Simulation summary

* alpha-aluminium hydride: HSE06@PBE calculated direct gap E$_g$,dir 3.375 eV; vs measured: optical gap 3.72 eV (powder, UV-vis diffuse reflectance absorption edge)
* Zr$_2$Ag (I4/mmm, tetragonal), in the CuZr$_2$ lattice: PBE mean distance to the closest neighbouring atom 2.913 Å, average distance from the Ag site to its 12 nearest neighbors 3.018 Å